With PBEsol+D3(BJ), we obtain for AsCaMgN₃ [P2₁] a calculated band gap of 2.76 eV. Calculations on Ca₂F₂Li₂SeTe [P4mm] with DFT (PBEsol) yield a calculated band gap of 2.02 eV. Calculations on Ru2N [P63/mmc] with HSEsol yield a calculated band gap of 0.00 eV. With vdW-DF2, we obtain for Bi₂O₈Sr₃ [R3̄m] a calculated band gap of 0.59 eV. With HSE06 hybrid DFT, we obtain for BiCs₂ScTe₄ [P2/m] a calculated band gap of 2.06 eV. With rSCAN, we obtain for GaAl2P2Sb [I-4m2] (-2.4% uniaxial strain along [001]) a calculated band gap of 1.18 eV. With HSE06 hybrid DFT, we obtain for AlGaGe₂Nb₃Ta₅ [P1] a calculated band gap of 0.00 eV. With HSE06 hybrid DFT, we obtain for MgS₃Sn₂ [Immm] a calculated band gap of 0.39 eV. Calculations on stannite CdCu₂SiTe₄ with GW (G0W0@PBEsol) yield a calculated band gap of 0.95 eV. With HSE06 hybrid DFT, we obtain for CaCd₂O₄Zn [Imma] a calculated band gap of 2.01 eV. Calculations on Cu₂MgS₄Si [I4̄2m] with mBJ yield a calculated band gap of 2.38 eV. Experimentally, Cu2MgS4Si (Pmn21) has a band gap of 3.2 eV (powder, UV/Vis/NIR diffuse reflectance). Calculations on O₄SiTi [Cmmm] (+3% shear deformation between [010] and [001]) with BLYP yield a calculated band gap of 1.08 eV.